## HfNbC2 (space group P4/mmm)
GGA-PBEsol results
cell volume per atom: 11.6 A^3/atom

## Fe2Ni3 (space group I4/mmm)
GGA-PBEsol results
electronic density of states near the Fermi level (within about 0.2 eV): 1.005 states/eV per atom
electron spin polarization in an energy window around EF: -68.99 %
largest single-site spin moment (m_max): 2.876 μ_B

## wurtzite aluminum phosphide (space group P63mc)
GGA-PBE results
cell volume per atom: 20.9 A^3/atom

## Sr3ZrHfTiO9 (space group Amm2), at 6 GPa
r²SCAN results
calculated energy gap: 3.12 eV

## TlLaAsCl (space group R3m)
GGA-PBEsol results
volumetric mass density: 5.891 g/cm³
nearest-neighbor distance averaged over all atoms: 2.955 Å
unit-cell parameter a: 4.288 Å
lattice parameter c: 24.10 Å
avg. NN distance at the Tl site (6 neighbors): 3.513 Å

## BaMgVO4 (space group I4mm)
LDA results
magnetization M: 0.08 μ_B/atom

## Cu5ZnP2BiAs (space group Amm2)
PET-MAD-S 1.6 (machine-learned potential) results
E_f: 0.15 eV atom⁻¹

## Y3Sc4N7 (space group R3m)
SCAN results
remark: doubtful: it includes the strain energy of another functional's geometry
E_f: -2.09 eV atom⁻¹

## Ge2ZrTiO6 (space group P4/mmm), at 2 GPa
LDA results
cell volume per atom: 12.1 A^3/atom

## Ba3ZrSn2O9 (space group P4/mmm), +2.4% biaxial strain in the (001) plane, other dimensions held
GGA-PBEsol results
electron effective mass m*: 0.19 m₀

## Cd4SSeTe2 (space group C2/m)
SevenNet-0 (machine-learned potential) results
bulk modulus B: 54 GPa

## HfZr3O8 (space group P-4m2), -0.8% biaxial strain in the (001) plane
PBEsol+SOC results
calculated energy gap: 4.13 eV

## AgMg2GaSe4 (space group Pmn21), +1.2% biaxial strain in the (010) plane
r²SCAN results
electron effective mass m*: 0.18 m₀

## CuMn2AsSe4 (space group Cm)
GGA-PBEsol results
minimum first-shell coordination distance d_min of Mn: 2.407 Å
first-shell Mn bond distance (max.): 2.508 Å

## Ge3Si13 (space group Cm), -2% uniaxial strain along [100]
GGA-PBE results
calculated smallest valence-to-conduction band gap at the same k-point: 0.540 eV

## Pb4S2SeTe (space group R3m), -2% biaxial strain in the (0001) plane
GGA-PBE results
E(ε) − E(0): 5.529 meV atom⁻¹
average in-plane stress (σxx + σyy)/2 (tensile > 0): -1.492 GPa

## Tl6Sb5Bi (space group P-4m2), -3% uniaxial strain along [100]
SevenNet-0 (machine-learned potential) results
cell volume per atom: 39.4 A^3/atom

## NaZnP (space group P4/nmm)
GGA-PBEsol results
E_f: -0.41 eV atom⁻¹

## Lu (space group P63/mmc), +1% biaxial strain in the (0001) plane
r²SCAN results
cell volume per atom: 29.6 A^3/atom
expt.: unstrained Lu (P63/mmc): volume 29.69 Å³/atom (diffraction)

## Ni5Cu3Sn4 (space group P3m1)
GGA-PBEsol results
volumetric mass density: 9.526 g/cm³
nearest-neighbor distance averaged over all atoms: 2.547 Å
unit-cell parameter a: 4.256 Å
lattice parameter c: 10.66 Å
avg. NN distance at the Sn site (14 neighbors): 2.836 Å

## lithium niobate (space group C2/m), -0.5% uniaxial strain along [010]
GGA-PBEsol results
remark: doubtful
electron effective mass m*: 1.49 m₀

## MgHfZr2 (space group Pmm2), at 8 GPa
MACE-MPA-0 (machine-learned potential) results
cell volume per atom: 20.7 A^3/atom

## carrollite (copper cobalt sulfide), at 2.5 GPa
CHGNet 0.3.0 (machine-learned potential) results
cell volume per atom: 14.9 A^3/atom
expt.: CuCo2S4 (Fd-3m) at ambient pressure: volume 15.14 Å³/atom (diffraction)

## TaCo2Al (space group P4/mmm), spins alternating (110) planes
GGA-PBEsol results
electronic density of states near the Fermi level (within about 0.4 eV): 0.936 states/eV per atom
largest single-site spin moment (m_max): 0.000 μ_B
ΔE vs. the FM-initialized calculation: -5.83 meV per Co atom
expt.: TaCo2Al (Fm-3m): ordered moment 0.75 μB (for Co)

## HfZrNi6 (space group P-6m2), +1% uniaxial strain along [11-20]
GGA-PBEsol results
electronic density of states near the Fermi level (within about 0.2 eV): 0.272 states/eV per atom

## sodium orthothioborate (space group C2/c)
HSE06@PBE results
calculated smallest valence-to-conduction band gap at the same k-point: 3.792 eV

## GaAlInP3 (space group Cm)
GFN1-xTB (tight binding) results
total energy minus that of the P3m1 configuration in which 33% of pairs are unlike: -1.819 meV atom⁻¹

## Bi6S2Se3Te4 (space group Cm)
PET-OMat-S+D3(BJ) (machine-learned potential) results
remark: without LO-TO splitting
highest phonon wavenumber at q = 0 (without LO–TO splitting): 192 1/cm

## Ge3HfO8 (space group P2/m)
LDA results
calculated energy gap: 1.43 eV

## titanium dioxide (space group P3221), +1.6% biaxial strain in the (0001) plane
GGA-PBE results
cell volume per atom: 20.4 A^3/atom
expt.: unstrained TiO2 (P42/mnm): volume 10.40 Å³/atom (diffraction)

## Al3P2N, isolated sheet
GGA-PBEsol results
nearest-neighbor distance averaged over all atoms: 1.958 Å
height difference Δz between the highest and lowest atoms: 0.000 Å
unit-cell parameter a: 6.302 Å
average first-shell bond length around the Al site: 1.805 Å

## chalcopyrite silver indium sulfide (space group I-42d), -2% biaxial strain in the (110) plane
GGA-PBEsol results
calculated energy gap: 0.27 eV
expt.: unstrained AgInS2 (chalcopyrite, I-42d): band gap 1.9 eV (298 K, low-temperature form)